Computed values

We ran rigid-ion Morse (force field) on Ba2O9SrTi3 [Amm2] ((001) in-plane biaxial strain of +2.4%) (remark: doubtful) and found that its volume is 13 Å³ per atom.

When Sb2Se2Te [R-3m] ((0001) in-plane biaxial strain of +1%) is calculated with PBE+D3(BJ), the volume is 28 Å³ per atom. Experimentally, unstrained Sb2Se2Te (R3m) has a volume of 28.79 Å³/atom (diffraction).

We ran r2SCAN+rVV10 on ClFNa2 [P4/mmm] and found that its volume is 17 Å³ per atom.

When BrF5Li6 [P2/m] (pressurized to 2 GPa) is calculated with DFT (PBE), the volume is 11 Å³ per atom.

We ran DFT (PBE) on CoFe7 [Im-3m] and found that its volume is 12 Å³ per atom.

When FeB-type hafnium monosilicide (ε_[100] = -2%, uniaxial) is calculated with DFT (PBEsol), the volume is 17 Å³ per atom. In experiments on unstrained HfSi (Pnma), the volume is 16.97 Å³/atom (diffraction).

When Sb3Th5 [P6_3/mcm] is calculated with SevenNet-l3i5 (machine-learned potential), the volume is 30 Å³ per atom.

When cubic K2SnBr6 [Fm-3m] (-1% biaxial strain in the (110) plane) is calculated with DFT (PBE), the volume is 35 Å³ per atom.

When COSrZr [P3m1] is calculated with DFT (PBEsol), the volume is 19 Å³ per atom.

We ran optB88-vdW on Ba2BiO6Ta [R-3] and found that its volume is 16 Å³ per atom.

We ran PBE+U on Li6S4Zn [P6_3mc] and found that its volume is 16 Å³ per atom.

We ran PET-OMat-S (machine-learned potential) on Sc3InGaN5 [Cm] (+2.4% biaxial strain in the (001) plane) and found that its volume is 12 Å³ per atom.

When GeH8Pb [Amm2] is calculated with rev-vdW-DF2, the volume is 10 Å³ per atom.

When Ta6CAsN4 [Pm] (+1% uniaxial strain along [100]) is calculated with MACE-MPA-0 (machine-learned potential), the volume is 13 Å³ per atom.

We ran r2SCAN+rVV10 on ordered As2S1.5Te1.5 [R3m] and found that its volume is 24 Å³ per atom.

When Sr2F3Cl [R3m] (at 2 GPa) is calculated with MACE-MPA-0 (machine-learned potential), the volume is 20 Å³ per atom.

When Si2CN4 [Aea2] (-2.4% biaxial strain in the (001) plane) is calculated with PW91, the volume is 13 Å³ per atom.

We ran DFT (PBE) on Fe3Ni5Pt2 [C2/m] ((001) in-plane biaxial strain of +4.5%) and found that its volume is 13 Å³ per atom.

We ran PET-OMat-S (machine-learned potential) on MnCoPtPd [Pmm2] (-1% uniaxial strain along [100]) and found that its volume is 14 Å³ per atom.

We ran revPBE on cesium tetrachloroplatinate (Cs2PtCl4) [P4/mmm] and found that its volume is 43 Å³ per atom. In the lab, Cs2PtCl4 (Cmcm) shows a volume of 37.50 Å³/atom (diffraction).

We ran GFN1-xTB (tight binding) on rutile titanium dioxide (ε_[110] = +4.5%, uniaxial) and found that its volume is 10 Å³ per atom. In the lab, unstrained TiO2 (P42/mnm) shows a volume of 10.38 Å³/atom (diffraction).

We ran r2SCAN+D3(BJ) on bismuth tellurochloride (BiTeCl) [P6_3mc] ((0001) in-plane biaxial strain of -0.8%) and found that its volume is 33 Å³ per atom.

When CuNiTi [I4mm] is calculated with PET-OMat-S (machine-learned potential), the volume is 13 Å³ per atom.

When AlB3N4 [Imm2] (pressurized to 1 GPa) is calculated with r2SCAN+rVV10, the volume is 10 Å³ per atom.

We ran DFT-LDA on cuprite-type silver(I) oxide ((001) in-plane biaxial strain of +1.6%) and found that its volume is 17 Å³ per atom. Experiment gives unstrained Ag2O (Pn-3m) a volume of 17.50 Å³/atom (diffraction).

We ran MACE-MPA-0 (machine-learned potential) on O4Sb2Se [C2/m] (pressurized to 6 GPa) and found that its volume is 21 Å³ per atom.

When Ta2O5 [Cmmm] (+1% biaxial strain in the (100) plane) is calculated with PET-MAD-S 1.6+D3(BJ) (machine-learned potential), the volume is 14 Å³ per atom. Experiment gives unstrained Ta2O5 (Pmmm) a volume of 12.73 Å³/atom (diffraction).

When ordered BiSbSe1.5Te1.5 [Cm] (pressurized to 4.5 GPa) is calculated with vdW-DF-C09, the volume is 28 Å³ per atom.

We ran Tersoff (force field) on WZ gallium arsenide and found that its volume is 23 Å³ per atom. In experiments on GaAs (F-43m), the volume is 22.59 Å³/atom (diffraction).

We ran PET-OMAD-S (machine-learned potential) on NbO5Ta [I4mm] (pressurized to 4 GPa) and found that its volume is 18 Å³ per atom.

When rhombohedral antimony (ε_[0001] = +0.75%, uniaxial) is calculated with PET-OMat-S (machine-learned potential), the volume is 32 Å³ per atom. Measurements on unstrained Sb (R-3m) find a volume of 30.21 Å³/atom (299 K, diffraction).

We ran DFT (PBE) on PbSrZr2O6 [P4mm] and found that its volume is 15 Å³ per atom.